DFT results

compound  symmetry  system  functional  result  experiment
scandium hafnium selenide (ScHf2Se6)  #162  -  r2SCAN+rVV10  volume 25 Å³ per atom  -
B3 aluminum antimonide  -  -  HSE06  calculated least direct gap 2.31 eV; calculated band gap with spin-orbit coupling 1.54 eV  smallest direct gap 2.22 eV (zincblende), band gap 1.62 eV (300 K)
strontium cadmium oxide (SrCd2O3)  #160  start: r²SCAN  G0W0@r2SCAN  least direct gap by G0W0 from r2SCAN 2.12 eV; excess of the least direct gap over the band gap by G0W0 from r2SCAN 0.00 eV  -
Mo2H  P-31m  -  PBEsol  density 9.71 g/cm³; states at Fermi level 1.04 per eV per atom  -
magnesium gallium nitride (Mg3GaN3)  #160  -  a calculation of effective masses (r2SCAN on HSE06's structure, without spin-orbit coupling)  hole mass in the lightest direction 2.82 mₑ; hole mass in the heaviest direction 41.87 mₑ; holes' distance to the next band at their edge 0.00 eV; electrons' least distance to the next band, among the states near their edge 2.67 eV; holes' least distance to the next band, among the states near their edge 0.00 eV; mean mass of the heavier carrier in r2SCAN 4.10 mₑ  -
copper(II) sulfide (CuS)  #164  -  r²SCAN  net magnetic moment 0.0 μB per atom  -
Tl4I3Br  Im-3m  -  r2SCAN+rVV10  density-of-states mass of the electrons 0.86 mₑ; electron mass in the lightest direction 0.36 mₑ; electron mass in the heaviest direction 0.36 mₑ; electrons' distance to the next band at their edge 0.00 eV; density-of-states mass of the holes 1.46 mₑ; hole mass in the lightest direction 0.59 mₑ  -
TlSe-type In0.5Ga0.5Se  -  -  r2SCAN+rVV10  calculated least direct gap 0.44 eV  -
sodium alanate (NaAlH4)  #82  -  PBEsol  net magnetic moment 0.0 μB per atom  -
K2RhCl5·H2O  #62  -  HSE06  calculated band gap 3.1 eV  -
Cr3Si-type V3Pt  -  -  r²SCAN  volume 14 Å³ per atom  volume 13.95 Å³/atom (diffraction)
Pd7Be intermetallic  #146  -  r²SCAN  density 10.86 g/cm³; cohesive energy 4.16 eV/atom; states at Fermi level 1.192 per eV per atom  -
uranium trisilicide (USi3)  #221  -  r²SCAN  largest atomic moment 1.07 μB; magnetisation 0.00 T; size of the spin polarisation at Fermi level 0.0 %; lead of parallel spins over the best other order -34 meV per magnetic atom  -
barium magnesium telluride (BaMgTe2)  #140  -  r2SCAN+rVV10  formation energy -1.5 eV per atom  -
barium bismuth niobium oxide (Ba2BiNbO6)  #148  -  HSE06  formation energy -2.5 eV per atom  -
lithium iridium sulfide (LiIrS2)  #227  -  r²SCAN  electronic permittivity by r2SCAN 9.47  -
lithium yttrium sulfide (LiYS2)  #156  -  DD-r2SCANH with spin-orbit coupling  calculated band gap 4.3 eV  -
delafossite silver indium oxide  -  -  r2SCAN+rVV10  calculated band gap 0.7 eV  band gap 1.9 eV (α, delafossite)
calcium bismuth iodide (CaBiI)  #129  -  r²SCAN  width of the clear window above the lowest plasmon 0.00 eV; width of the hyperbolic range of photon energy 2.03 eV; chroma C* 31; lightness L* 73; redness a* 13; yellowness b* 28  -
Nd3AgSiSe7  P63  -  r2SCAN+rVV10  lowest optical vibration at Γ 35 cm⁻¹; highest vibration at Γ, with the longitudinal shift 452 cm⁻¹; mean frequency of the polar vibrations 111 cm⁻¹  -
Ca3SbN  #166  -  HSE06  calculated least direct gap 1.85 eV; calculated band gap with spin-orbit coupling 1.75 eV  -
beta-In2Se3  R-3m  -  HSE06  calculated band gap 0.6 eV  band gap 1.31 eV (β)
Li3Zn2SbO6  C2/m  temperature: 300  Boltzmann equation in PET-MAD, on a structure that the potential relaxed and DFT didn't  mean width of the phonons, as a share of their frequency, at 300 K by the Boltzmann equation in a learned potential 8.2 %  -
lanthanum ruthenium phosphide (LaRuP)  #62  -  BEEF-vdW  volume 21 Å³ per atom  -